GGA-PBEsol predicts that CuCsCl<sub>2</sub> (space group Cmcm, #63) has a mean electron effective mass of 0.34 electron masses. LDA predicts that Zr<sub>2</sub>PbBaO<sub>6</sub> (space group P4/mmm, #123) (-4.5% strain along [110], no Poisson relaxation) has a mean electron effective mass of 0.45 electron masses. PBE+rVV10L predicts that PtZrS<sub>4</sub> (space group P2/m, #10) (-4.5% biaxial strain parallel to (100), zero out-of-plane strain) (remark: doubtful: the gap is so narrow that the bands may be inverted) has a mean electron effective mass of 0.59 electron masses. GGA-PBE predicts that Li<sub>4</sub>NH (space group I4<sub>1</sub>/a, #88) (biaxial ε<sub>∥</sub> = -1%, (100) plane) has a mean electron effective mass of 0.50 electron masses. r²SCAN gives ordered ZnS<sub>0.5</sub>Se<sub>0.5</sub> (space group P3m1, #156) (+1.6% biaxial strain parallel to (0001), zero out-of-plane strain) a mean electron effective mass of 0.16 electron masses. LDA gives SnSi<sub>2</sub>Ge<sub>3</sub> (space group Imm2, #44) (remark: doubtful: the gap is so narrow that the bands may be inverted) a mean electron effective mass of 0.25 electron masses. LAK predicts that Sc<sub>3</sub>InO<sub>6</sub> (space group Cm, #8) has a mean electron effective mass of 0.63 electron masses. rev-vdW-DF2 predicts that ScGe2SbS5 (space group P3m1) has a mean electron effective mass of 0.74 electron masses. PBE+D3(BJ) predicts that GaInZn<sub>3</sub>O<sub>6</sub> (space group R3m, #160) (under uniaxial strain of -1.5% in the [0001] direction) has a mean electron effective mass of 0.17 electron masses. In experiments on unstrained GaInZn3O6 (R-3m), the electron mass is 0.2 m_e (Seebeck coefficient against carrier density). GGA-PBEsol predicts that Ca<sub>3</sub>P<sub>2</sub> (space group P-3m1, #164) (+2% strain along [11-20], no Poisson relaxation) has a mean electron effective mass of 0.59 electron masses. rSCAN gives SnGeS<sub>3</sub>Se (space group P1, #1) (+3% biaxial strain parallel to (001), zero out-of-plane strain) a mean electron effective mass of 0.42 electron masses. GGA-PBEsol predicts that Hf<sub>8</sub>O<sub>13</sub> (space group R-3, #148) (biaxial ε<sub>∥</sub> = -0.8%, (10-10) plane) (remark: doubtful) has a mean electron effective mass of 0.62 electron masses. rev-vdW-DF2 gives SnPtS4 (space group P2/m) a mean electron effective mass of 0.51 electron masses. GLLB-SC predicts that ScAl3N4 (space group Cm) (-1% biaxial strain in the (100) plane) has a mean electron effective mass of 0.35 electron masses. GGA-PBE predicts that WTiBi<sub>2</sub>O<sub>8</sub> (space group C2, #5) (under uniaxial strain of +1.2% in the [010] direction) has a mean electron effective mass of 0.86 electron masses. GGA-PBEsol predicts that cubic RbPbBr3 (space group Pm-3m) has a mean electron effective mass of 0.19 electron masses. GGA-PBE predicts that NbTaLi<sub>2</sub>O<sub>6</sub> (space group R-3, #148) (pressure: 6 GPa) has a mean electron effective mass of 0.64 electron masses. GLLB-SC predicts that Ga<sub>3</sub>In<sub>2</sub>AlN<sub>6</sub> (space group Cm, #8) (under uniaxial strain of +1.5% in the [100] direction) has a mean electron effective mass of 0.15 electron masses. GGA-PBE predicts that YScAl2N4 (space group Pmm2) (-2.25% biaxial strain in the (100) plane, other dimensions held) has a mean electron effective mass of 0.35 electron masses. GGA-PBE predicts that NbZrPbNaO<sub>6</sub> (space group F-43m, #216) has a mean electron effective mass of 0.50 electron masses. GGA-PBEsol predicts that GeHfO<sub>3</sub> (space group I4/m, #87) has a mean electron effective mass of 0.43 electron masses. GGA-PBEsol gives Al<sub>2</sub>GaSc<sub>3</sub>N<sub>6</sub> (space group Amm2, #38) (+2.4% biaxial strain parallel to (100), zero out-of-plane strain) a mean electron effective mass of 0.32 electron masses. r²SCAN predicts that cubic Rb2SiF6 (space group Fm-3m) (+1% uniaxial strain along [001], other dimensions held) has a mean electron effective mass of 0.54 electron masses. WC gives Zn<sub>3</sub>CdS<sub>2</sub>Se<sub>2</sub> (space group P3m1, #156) (biaxial ε<sub>∥</sub> = -1.2%, (0001) plane) a mean electron effective mass of 0.11 electron masses. GGA-PBEsol gives NbTaO<sub>5</sub> (space group P2/m, #10) (biaxial ε<sub>∥</sub> = -1.5%, (001) plane) a mean electron effective mass of 0.52 electron masses. r²SCAN+D4 predicts that ordered In<sub>0.5</sub>Ga<sub>0.5</sub>S (space group R3m, #160) (+2% biaxial strain parallel to (0001), zero out-of-plane strain) has a mean electron effective mass of 0.18 electron masses. TPSS gives ordered Al<sub>0.5</sub>Ga<sub>1.5</sub>O<sub>3</sub> (space group Cm, #8) (biaxial ε<sub>∥</sub> = +2%, (010) plane) a mean electron effective mass of 0.26 electron masses. revTPSS predicts that cubic CaTiO3 (space group Pm-3m) has a mean electron effective mass of 0.55 electron masses. r²SCAN+rVV10 gives Sn<sub>2</sub>Ge<sub>2</sub>SeTe<sub>3</sub> (space group Pm, #6) a mean electron effective mass of 0.20 electron masses. PBE+U predicts that Ti<sub>2</sub>PbBaO<sub>6</sub> (space group Pmm2, #25) (lattice parameters set to BaPbZr<sub>2</sub>O<sub>6</sub> values) (remark: doubtful) has a mean electron effective mass of 1.04 electron masses. LDA predicts that AlGaSc<sub>2</sub>O<sub>6</sub> (space group Cm, #8) has a mean electron effective mass of 0.60 electron masses. PBE+D3(BJ) predicts that InB7N8 (space group Amm2) has a mean electron effective mass of 0.64 electron masses.